{"formula": "CdS₅Zn₄", "sg": "P3m1", "xc": "G0W0@r²SCAN", "least direct gap by G0W0 from r2SCAN [eV]": 2.91, "excess of the least direct gap over the band gap by G0W0 from r2SCAN [eV]": 0.00, "experimental value": "CdS5Zn4 (alloy, F-43m): band gap 3.25 eV (film, 190 nm, optical absorption)"}